Within r²SCAN+U, monoclinic sodium plutonium oxide (NaPuO2) (C2/c) is found to have a saturation magnetic polarisation J_s of 0.97 T.
Within r²SCAN+rVV10, triclinic dichloroquinacridone (P-1) is found to have a cell volume per atom of 10.0 Å³/atom. As measured, it has a volume of 10.48 Å³/atom (300 K, diffraction).
monoclinic Zr-Pt-Au compound Zr4PtAu3 (Cm) was studied in r2SCAN, where its mean atoms-in-molecules (AIM) basin volume for Zr equals 14.3 Å^3, its mean atoms-in-molecules (AIM) basin volume for Pt equals 26.1 Å^3 and its mean atoms-in-molecules (AIM) basin volume for Au equals 25.8 Å^3.
Within r2SCAN, tetragonal hafnium zirconium indium nitride (Hf2ZrInN) (P4/mmm) is found to have a nearest-neighbour Hf–N distance of 2.18 angstrom, a nearest-neighbour Zr–N distance of 2.37 angstrom and a nearest-neighbour Zr–In distance of 3.08 angstrom.
Within r2SCAN, tetragonal V-Rh-Pt compound V2RhPt (P4/mmm) is found to have a magnetic moment per atom of 0.00 μB/atom.
tetragonal Ba-Au-In-Al compound BaAuInAl2 (I4mm) was studied in r2SCAN (remark: metallic, and in good metals electrons carry most of the heat), where its K/μ equals 1.79, its speed of sound (longitudinal) equals 3.92 km/s, its sound velocity v_T (shear mode) equals 2.22 km/s, its Debye sound velocity v_D equals 2.47 km/s, its θ_Debye equals 253 K and its minimum phonon thermal conductivity equals 0.55 W/m·K.
cubic lanthanum palladium telluride (La3Pd3Te4) (I-43d) was studied in r²SCAN+rVV10 (remark: metallic, and in good metals electrons carry most of the heat), where its K/μ equals 2.76, its speed of sound (longitudinal) equals 3.86 km/s, its sound velocity v_T (shear mode) equals 1.91 km/s, its Debye sound velocity v_D equals 2.14 km/s, its θ_Debye equals 217 K and its minimum phonon thermal conductivity equals 0.50 W/m·K.
Within r²SCAN+U+rVV10, monoclinic chromium rhodium bromide (CrRhBr6) (C2) is found to have an intralayer electron effective mass of 3.1 mₑ, an electron DOS effective mass of 2.1 mₑ, a N_c at 300 K of 7.9e+19 cm⁻³, a spacing of the two lowest conduction bands in the spin channel of the CBM of 0.02 eV, an energy distance to the bottom of the conduction band of opposite spin of 0.16 eV and a hole mass of 3.1 mₑ.
Mo5Ge3C (P63/mcm) was studied in r2SCAN, where its CIELAB lightness L* equals 77, its CIELAB a* equals 2, its b* equals 3 and its chroma C* equals 4.
Within r2SCAN, GdScO2 (R-3m) is found to have a mean atoms-in-molecules (AIM) basin volume for Gd of 15.1 Å^3, a mean atoms-in-molecules (AIM) basin volume for Sc of 24.1 Å^3 and a mean atoms-in-molecules (AIM) basin volume for O of 15.2 Å^3.
Within r2SCAN, hexagonal silver titanium sulfide (AgTiS2) (P6_3/mmc) is found to have a bulk modulus B of 78 GPa.
cubic Sc-Co-Pt-Al compound ScCoPtAl (F-43m) was studied in r2SCAN, where its wavelength of the dip in R(λ) equals 580 nm and its reflectance at the dip equals 46 %.
Within r2SCAN, hexagonal lanthanum manganese gallium sulfide (La3MnGaS7) (P6_3) is found to have a C11 of 109 GPa, a C12 of 37.0 GPa, a C13 of 47.2 GPa, a C33 of 68.8 GPa and a C44 of 36.0 GPa.
monoclinic Ti-Ni-Zn compound Ti2Ni4Zn3 (C2/m) was studied in r2SCAN, where its wavelength of the dip in R(λ) equals 460 nm and its reflectance at the dip equals 52 %.
tetragonal Ti-Nb-Ga compound TiNb2Ga4 (I4/mmm) was studied in r2SCAN, where its cell volume per atom equals 16.6 Å³/atom.
tetragonal Co-In-Al compound Co5InAl4 (P4/mmm) was studied in r2SCAN, where its Co 3d contribution to N(E_F) in states per eV per Co atom equals 0.36, its In 5s contribution to N(E_F) in states per eV per In atom equals 0.011, its In 5p contribution to N(E_F) in states per eV per In atom equals 0.13 and its Al 3p contribution to N(E_F) in states per eV per Al atom equals 0.085.